Simulation summary

Crystal; Space group; System; Theory; Remark; Result; measured
In₃PAs₂; I4/mmm; -; MACE-MPA-0 (machine-learned potential); -; minimum optical phonon frequency ω_min at the Γ point (imaginary modes negative) 31.15 cm⁻¹; -
LaCu₂In₃; P6/mmm; -; DFT (PBEsol); -; V/N 20.8 A^3/atom; -
CaZn₃W₄O₁₆; P2; -; LMBJ; -; theoretical Eg (direct) 4.399 eV; -
FeAl; Pm-3m; -; DFT (PBEsol); -; V/N 11.5 A^3/atom; volume = 12.32 Å³/atom (diffraction)
SrSnC; P4/nmm; -; TM; -; formation energy 0.24 eV atom⁻¹; -
Al₃P₂As; P3m1; +1.5% [11̄00] uniaxial strain, lateral dimensions fixed; hybrid DFT (HSE06); -; theoretical Eg (direct) 3.128 eV; -
Ba₂N₂H; C2/c; +2% equibiaxial strain in (001), other strain components zero; SevenNet-0 (machine-learned potential); without LO-TO splitting; ω_max(Γ) 1329 cm⁻¹; -
MnZrF₆; Fm3̄m; fixed MnTiF₆ cell; DD-r2SCANH; -; theoretical energy gap 8.47 eV; -